Q: What does BLYP give for defect chalcopyrite ZnGa2S4 (I-4)?
A: The length of lattice vector a is 5.489 Å and the unit cell dimension c is 10.709 Å.
In the lab, it shows a = 5.274, c = 10.44 Å (defect chalcopyrite, 298 K, structure assignment uncertain).

Task: estimate the PBE+D3 result for CsCl-type caesium bromide (Pm-3m).
Answer: length of lattice vector a 4.304 Å
As measured, it has a = 4.29 Å (CsCl type).

Task: estimate the HSE06 result for rock-salt sodium bromide (Fm-3m).
Answer: length of lattice vector a 6.010 Å
In experiments on it, a = 5.96 Å (rock-salt (B1), 298 K).

Q: What does revTPSS give for A15 AuTi3?
A: The length of lattice vector a is 5.056 Å.
As measured, AuTi3 (Pm-3n) has a = 5.097 Å (A15).

Q: What does HSE06+D3 give for Cr2Ca3Si3O12 garnet?
A: The length of lattice vector a is 11.908 Å.
In experiments on Cr2Ca3Si3O12 (Ia-3d), a = 11.997 Å (diffraction).

Q: What does vdW-DF2 give for Sn2Ir (Fm-3m)?
A: The length of lattice vector a is 6.670 Å.
In the lab, it shows a = 6.34 Å (fluorite, 298 K).

Task: estimate the MS2 result for NaCl-type barium monotelluride.
Answer: length of lattice vector a 7.034 Å
Experimentally, it has a = 6.999 Å (NaCl (B1) type).

Q: What does MS2 give for CdHgSBr (Cmmm)?
A: The length of lattice vector a is 9.660 Å, the b lattice parameter is 16.750 Å and the unit cell dimension c is 5.425 Å.

Q: What does r²SCAN0 give for Fe3Y (R-3m)?
A: The length of lattice vector a is 5.323 Å and the unit cell dimension c is 25.089 Å.
Experiment gives it a = 5.133, c = 24.6 Å (PuNi3 type).

Task: estimate the BEEF-vdW result for CrB-type PtZr.
Answer: length of lattice vector a 3.442 Å, b lattice parameter 10.449 Å and unit cell dimension c 4.347 Å

Task: estimate the r²SCAN0 result for NaCl-type thulium monoarsenide.
Answer: length of lattice vector a 5.713 Å
In the lab, it shows a = 5.711 Å (diffraction).

Q: What does rVV10 give for antimony sulfide bromide (SbSBr) (Pnma)?
A: The length of lattice vector a is 8.333 Å, the b lattice parameter is 4.018 Å and the unit cell dimension c is 9.892 Å.
Experiment gives it a = 8.2, b = 3.95, c = 9.7 Å (diffraction, on the paper's own axes).

Q: What does PBE+D3 give for PbSiO3 (P2/c)?
A: The length of lattice vector a is 11.231 Å, the b lattice parameter is 7.069 Å, the unit cell dimension c is 13.033 Å and the angle β between lattice vectors a and c is 119.41 °.
Experiment gives PbSiO3 (P2/c) a = 11.195, b = 7.037 Å (single crystal, single-crystal X-ray diffraction, on the paper's own axes).

Task: estimate the r²SCAN+D3 result for kesterite-type CZGeSe.
Answer: length of lattice vector a 5.567 Å and unit cell dimension c 11.043 Å
When it is measured, a = 5.609, c = 11.043 Å (295 K, neutron powder Rietveld refinement).

Task: estimate the RPBE result for Ba2CuTeO6 (C2/m) (remark: it relaxed far from the starting structure).
Answer: length of lattice vector a 11.142 Å, b lattice parameter 5.766 Å, unit cell dimension c 10.312 Å and angle β between lattice vectors a and c 104.64 °

Q: What does r2SCAN give for Sr2SnS3F2 (Pnma)?
A: The length of lattice vector a is 5.966 Å, the b lattice parameter is 18.902 Å and the unit cell dimension c is 5.971 Å.
In the lab, Sr2SnS3F2 (Pnma) shows a = 5.936, b = 18.842, c = 5.949 Å (diffraction, on the paper's own axes).